DFT results

SnHgCu2S4 [I-42m] | DFT (PBEsol) | volume 20.9 Å^3/atom
ZnGeAs2 [P-4m2] | vdW-DF | volume 25.6 Å^3/atom; vs experimental value: ZnGeAs2 (I-42d): volume = 22.40 Å³/atom (diffraction)